| crystal | space group | system | theory | result | expt. |
|---|---|---|---|---|---|
| Ba3Co(CN)3 | #176 | - | AMSET without the carriers' screening of phonons (r2SCAN's bands fitted to HSE06's, with spin-orbit coupling) | POP share of the total hole scattering rate at 600 K (pure crystal) 96 %; p-type power factor anisotropy at 600 K (AMSET, best-axis peak over worst-axis value at the same doping) 8.7; maximum p-type power factor along the best axis at 600 K from AMSET 11.7 μW/(cm K²); electrical conductivity σ computed with AMSET for 10¹⁹ cm⁻³ hole doping at 600 K 3 S/cm; hole drift mobility μ computed using AMSET at a carrier density of 10¹⁹ cm⁻³ and 600 K 2 cm² V⁻¹ s⁻¹ | - |
| Sr2Pb3O8 | #12 | - | r2SCAN meta-GGA | theoretical density 7.20 g/cm^3; energy relative to competing phases -2 meV/atom; crystal binding energy relative to isolated atoms 4.39 eV atom⁻¹ | - |
| TiAuAl | P63/mmc | - | r2SCAN meta-GGA | theoretical density 9.19 g/cm^3; energy relative to competing phases -33 meV/atom; crystal binding energy relative to isolated atoms 4.46 eV atom⁻¹; DOS at the Fermi level 0.57 per eV per atom | - |
| VB3(100) | #12 | - | r2SCAN meta-GGA | surface energy γ 2.9 J/m^2 | - |
| Ni2PtGa | P4/mmm | - | r2SCAN meta-GGA | net magnetic moment μ 0.2 Bohr magnetons per atom | - |
| K2MgSnTe4(100) | #121 | - | r2SCAN+rVV10 | surface energy γ 0.3 J/m^2 | - |
| orthorhombic Sc2Mo3O12 | - | - | r2SCAN with independent particles and HSE06's gap | Abbe number 26.4; polarization-dependent absorption edge shift 0.04 eV; IPA optical dielectric constant 3.45; theoretical maximum solar cell efficiency for a film 500 nm thick 0.0 %; optical absorption coefficient α at 589 nm 0.00 per μm | - |
| CuSi2P3 | #9 | - | PBEsol, with the gap widened to HSE06's | ε∞ (scissor-corrected to the HSE06 gap) 12.3; total (electronic + ionic) dielectric constant with the gap shifted to that of HSE06 13.8 | - |
| Al2O3 | #60 | - | r2SCAN+rVV10 | B0 260 GPa | Al2O3 (phase not stated): bulk modulus 243 GPa (ceramic) |
| Cd2SnSiN4 | #31 | - | HSE06 hybrid DFT | lattice thermal conductivity along the a axis at room temperature from the Boltzmann transport equation with HSE06 25.01 W/m-K; lattice thermal conductivity κb at room temperature from HSE06 BTE calculations 19.49 W/m-K; κL along c at room temperature (HSE06, phonon BTE) 23.43 W/m-K; phonon mean free path at 50% cumulative lattice thermal conductivity at room temperature (BTE, HSE06) 261.2 nm; directionally averaged lattice thermal conductivity κL of the isotopically pure crystal at room temperature from the HSE06 phonon BTE 23.96 W/m-K; fraction of the scattering of heat-carrying phonons arising from four-phonon (4ph) processes in an HSE06 Boltzmann transport calculation at room temperature 4.5 % | - |
| Mo2CdC | #194 | - | r2SCAN meta-GGA | B0 171 GPa | - |
| Bi2AlSe2BrCl4 | P-1 | - | r2SCAN+rVV10 | volume 28 Å3/atom | volume 28.38 Å³/atom (293 K, diffraction) |
| NaBaLaWO6 | #48 | - | HSE06 hybrid DFT | computed lowest direct bandgap 4.13 eV | - |
| Ca2Au10Bi3(01-15) | #160 | - | r2SCAN+rVV10 | surface energy γ 1.0 J/m^2 | - |
| Ba3CoN3 | #176 | - | r2SCAN meta-GGA | B0 35 GPa | - |
| Ti2Zn3Al3 | #99 | - | r2SCAN meta-GGA | computed energy gap 0.0 eV | - |
| FeSi-type RuGe | - | - | r2SCAN meta-GGA | formation energy from the elements -0.3 eV atom⁻¹ | - |
| Mg2Ni2Ga | C2/c | (101) surface, no spin | r2SCAN meta-GGA | surface energy γ 1.3 J/m^2 | - |
| MoCr3(112) | #63 | treated as non-magnetic | DFT-LDA | surface energy γ 3.6 J/m^2 | - |
| PbReO4Cl | #31 | - | r2SCAN+rVV10 | modulus of elasticity in shear 19 GPa; modulus of elasticity 50 GPa | - |
| SrB6 | #221 | - | r2SCAN meta-GGA | net magnetic moment μ 0.0 Bohr magnetons per atom | - |
| C40 TaGe2(10-10) | - | - | r2SCAN meta-GGA | surface energy γ 1.6 J/m^2 | - |
| hexagonal WC(21-30) | - | - | r2SCAN meta-GGA | surface energy γ 4.1 J/m^2 | WC (P-6m2): mean surface energy 2.8 J/m² |
| Y3ZrPd12 | #123 | - | r2SCAN, with independent particles | extinction coefficient k of the film at 248 nm 2.69; optical constant n of the film at a wavelength of 248 nm 1.74 | - |